First-principles data

revTPSS gives the (001) surface of cubic CsO4Cl [F-43m] (16.2 Å film) an E_vac − E_VBM of 7.07 eV. PBE0@PBE gives TaNbO5(010) surface [Cm] (7.7 Å film) an E_vac − E_VBM of 8.10 eV. PBE gives GaAlNAs(11-20) surface [P3m1] (3.5 Å film) an E_vac − E_VBM of 5.35 eV. PBEsol gives a sheet of Hf3ZrSeS7 an E_vac − E_VBM of 6.19 eV. PBE+D3 predicts that Al6As5P(010) surface [Cm] (6.0 Å film) has an E_vac − E_VBM of 5.44 eV. rev-vdW-DF2 predicts that a nanosheet of orthorhombic tin selenide [Pnma] (1 layer) has an E_vac − E_VBM of 4.49 eV. Experimentally, SnSe (orthorhombic (GeS-type, Pnma)) has an ionisation energy of 4.92 eV ((100) face, XPS secondary cut-off). r2SCAN predicts that InGaAlAs3(010) surface [Imm2] (10.3 Å film) has an E_vac − E_VBM of 5.21 eV. HSE06 gives a nanosheet of MoSSe (under +1% of biaxial strain in its plane) (remark: doubtful) an E_vac − E_VBM of 5.76 eV. PBE+D3(BJ) gives a nanosheet of rhombohedral bismuth selenide [R-3m] (2 layers) an E_vac − E_VBM of 5.58 eV. PBE+D3(BJ) gives CsLiTeO4(100) surface [I-4] (6.0 Å film) an E_vac − E_VBM of 5.71 eV. optB88-vdW gives a sheet of BiSbSeTe2 [P2/m] (1 layer) an E_vac − E_VBM of 5.34 eV. LDA predicts that a nanosheet of InGaSeTe [R3m] (4 layers) (remark: doubtful) has an E_vac − E_VBM of 5.22 eV. r²SCAN+D3(BJ) gives a (100)-oriented surface of indium oxide (In2O3) [C2/m] (19.3 Å film) an E_vac − E_VBM of 6.80 eV. In the lab, In2O3 (Ia-3) shows an ionisation energy of 8.15 eV. PBEsol gives a nanosheet of Sb2S2BrI an E_vac − E_VBM of 5.65 eV. LDA predicts that a nanosheet of WSeTe [P63mc] (3 layers) (remark: doubtful) has an E_vac − E_VBM of 3.70 eV. HSE06 gives a sheet of SnSb2Se2Te2 [R3m] (1 layer) (remark: doubtful) an E_vac − E_VBM of 5.26 eV. LDA gives rock salt cesium iodide(001) surface (3.8 Å film) an E_vac − E_VBM of 5.23 eV. When CsI (Pm-3m) is measured, the ionisation energy is 6.45 eV (photoelectric threshold). LDA gives the (100) surface of YAgTe2 [P-421m] (10.4 Å film) an E_vac − E_VBM of 5.26 eV. PBEsol predicts that AgGaSeTe(010) surface [Cc] (12.9 Å film) has an E_vac − E_VBM of 5.34 eV. PBE predicts that a sheet of InS has an E_vac − E_VBM of 6.38 eV. r2SCAN predicts that a (010)-oriented surface of zirconium germanate (ZrGeO4) [Cmmm] (6.8 Å film) has an E_vac − E_VBM of 7.80 eV. HSEsol predicts that a (110)-oriented surface of aluminum arsenide (AlAs) (10.0 Å film) has an E_vac − E_VBM of 5.85 eV. Experimentally, AlAs (F-43m) has an ionisation energy of 6 eV. PBE0@PBE gives the (110) surface of ZnTe [F-43m] (10.9 Å film) an E_vac − E_VBM of 6.10 eV. In the lab, the (110) surface of ZnTe (F-43m) shows an ionisation energy of 5.75 eV ((110) face). vdW-DF gives a nanosheet of antimony tribromide (SbBr3) [C2/m] (1 layer) an E_vac − E_VBM of 7.14 eV.